DFT-PBEsol predicts that hexagonal gallium nitride (+1% biaxial strain parallel to (0001), zero out-of-plane strain) has a lowest optical phonon at the zone centre (negative if imaginary) of 139.5 cm⁻¹, a mean electronic relative permittivity of 5.963 and a long-wavelength refractive index (mean over directions) of 2.442. Measurements on unstrained GaN (hexagonal, P63mc) find an electronic permittivity of 5.35 (298 K). Measurements on unstrained GaN (wurtzite, P63mc) find a refractive index of 2.3 (at 1550 nm).
DFT (LDA) predicts that Zr$_{2}$Rh (I4/mcm) ((001)-plane biaxial strain: -1.5%) has a density of states within about 0.2 eV of the Fermi level of 1.268 states/eV per atom.
revTPSS gives LuIn$_{2}$Al (P4/mmm) (fixed LuIn$_{2}$Ga cell) (remark: doubtful: the k-mesh, or the interpolation on it, may be too coarse) a density of states within about 0.2 eV of the Fermi level of 0.455 states/eV per atom and a mean Fermi velocity of 6.478 10⁵ m/s.
GLLB-SC predicts that Sr$_{3}$SiSe (P3m1) (at 1 GPa) has a calculated smallest direct gap of 1.776 eV.
SevenNet-l3i5 (machine-learned potential) predicts that TiCuPtAl (P4mm) has a bulk modulus of 133 GPa.
DFT-PBEsol predicts that alpha-molybdenum digermanide (+3.6% uniaxial strain parallel to [100]) has a lattice constant a of 6.550 Å, a lattice constant b of 3.396 Å, a lattice constant c of 8.503 Å, a density of 8.469 g/cm³, a mean distance to the nearest neighbour of 2.593 Å and a shortest distance from Mo to its first shell of neighbours of 2.560 Å. As measured, MoGe2 (Pnma) has a = 6.343, b = 3.451, c = 8.582 Å (diffraction, on the paper's own axes). As measured, unstrained MoGe2 (β, MoSi2 type, I4/mmm) has a density of 8.91 g/cm³ (X-ray).
MACE-MPA-0 (machine-learned potential) predicts that B$_{2}$NAs (P$\bar{4}$m2) (remark: doubtful: it relaxed to a cell whose proportions differ from the given one's by over 8%) has a volume of 9.7 Å³ per atom.
DFT-PBEsol predicts that SnGeSb$_{4}$Se$_{8}$ (Cm) (+3% biaxial strain parallel to (010), zero out-of-plane strain) has a mean distance to the nearest neighbour of 2.654 Å, a shortest distance from Sb to its first shell of neighbours of 2.603 Å and a longest distance from Sb to its first shell of neighbours of 3.373 Å.
DFT-PBEsol gives Tl$_{3}$AsSe$_{2}$S (Cm) (-1.6% uniaxial strain parallel to [001]) a hole mass (harmonic mean over directions) of 0.439 m_e.
DFT-PBE predicts that PbCdS$_{2}$ (P4/mmm) has a formation energy of -0.47 eV per atom.
PET-OMat-S (machine-learned potential) predicts that Cu$_{2}$CoAl (P$\bar{3}$m1) (+0.75% uniaxial strain parallel to [0001]) has a volume of 12.4 Å³ per atom.
vdW-DF gives TaMoP2Cl2 (P-6m2, No. 187) a density of states within about 0.2 eV of the Fermi level of 0.708 states/eV per atom.
DFT-PBE gives ZrPdAuIn (P4mm) a formation energy of -0.51 eV per atom.
MACE-MPA-0 (machine-learned potential) predicts that GaAl$_{2}$B$_{3}$Sb$_{6}$ (P3m1) (remark: without LO-TO splitting) has a highest zone-center phonon frequency of 472 cm⁻¹.
DFT-PBEsol predicts that TiTa$_{2}$ (Fd$\bar{3}$m) has a density of states within about 0.2 eV of the Fermi level of 1.999 states/eV per atom, a spin polarisation near the Fermi level of -23.17 % and a largest spin moment on one atom of 0.413 μB.
PET-OMAD-S+D3(BJ) (machine-learned potential) predicts that theta-alumina ((001)-plane biaxial strain: +1%) has an energy relative to the unstrained cell of 2.133 meV/atom and a mean in-plane stress, positive in tension of 3.728 GPa.
GLLB-SC predicts that wurtzite AlSb (P63mc) (+4.5% shear strain between [1-100] and [0001]) has a calculated band gap of 1.79 eV. In experiments on unstrained AlSb (F-43m), the band gap is 1.6 eV (300 K).
DFT-PBE predicts that 15R-zinc sulfide ((0001)-plane biaxial strain: -3%) has a strain normal to the (0001) plane of 1.837 %.
DFT-PBE predicts that wurtzite aluminum arsenide (P6$_{3}$mc) (remark: without LO-TO splitting) has a highest zone-center phonon frequency of 349 cm⁻¹. In experiments on AlAs (zinc blende, F-43m), the highest zone-centre phonon is 363 cm⁻¹ (Raman).
DFT-PBE predicts that CoPt$_{2}$PdSi$_{4}$ (Pm) has a volume of 14.3 Å³ per atom.
DFT-PBEsol gives cesium hexafluoroantimonate (R$\bar{3}$) a calculated smallest direct gap of 5.153 eV.
DFT (LDA) gives Ru$_{4}$GeSi$_{3}$ (R3) (fixed Co$_{4}$GeSi$_{3}$ cell) a mean distance to the nearest neighbour of 2.286 Å and a mean distance from the Ru site to its 13 nearest neighbours of 2.520 Å.
PET-MAD-S 1.6 (machine-learned potential) gives Zr$_{4}$CN$_{3}$ (Pm$\bar{3}$m) a bulk modulus of 209 GPa.
DFT-PBE predicts that RuNi7Si4 (P-3m1) has a formation energy of -0.50 eV per atom.
DFT-PBE predicts that Al2GaInS6 (Cm, no. 8) has a mean distance from the S site to its first shell of neighbours of 2.430 Å.
DFT (LDA) gives Al$_{2}$PAs (P$\bar{4}$m2) a shear modulus (Hill average) of 44.18 GPa, a Young's modulus (Hill average) of 112.5 GPa, an elastic constant C11 of 151.1 GPa, an elastic constant C12 of 35.21 GPa and an elastic constant C13 of 62.86 GPa.
r²SCAN+D3(BJ) gives Sn2S2SeTe (P3m1) (+1.5% biaxial strain in the (0001) plane, other dimensions held) a density of states within about 0.2 eV of the Fermi level of 0.212 states/eV per atom.
DFT-r2SCAN gives hexagonal LiZnSb (P63mc) (at 6 GPa) a mean electron effective mass of 0.32 electron masses.
DFT-PBE predicts that Fe$_{3}$NiB$_{4}$ (Pm) (+2.4% biaxial strain parallel to (010), zero out-of-plane strain) has a mean distance to the nearest neighbour of 1.979 Å, a shortest distance from Fe to its first shell of neighbours of 2.141 Å and a longest distance from Fe to its first shell of neighbours of 2.234 Å.
MACE-MPA-0 (machine-learned potential) gives YTi$_{2}$TaO$_{8}$ (I$\bar{4}$m2) a volume of 12.7 Å³ per atom.
DFT-PBEsol gives Mg$_{4}$SeTe$_{3}$ (Pm) a lowest optical phonon at the zone centre (negative if imaginary) of 37.36 cm⁻¹, a mean electronic relative permittivity of 5.463 and a long-wavelength refractive index (mean over directions) of 2.337.
GW (G0W0@PBEsol) predicts that TiSi$_{2}$GeO$_{8}$ (P$\bar{1}$) (at 8 GPa) has a calculated band gap of 4.01 eV.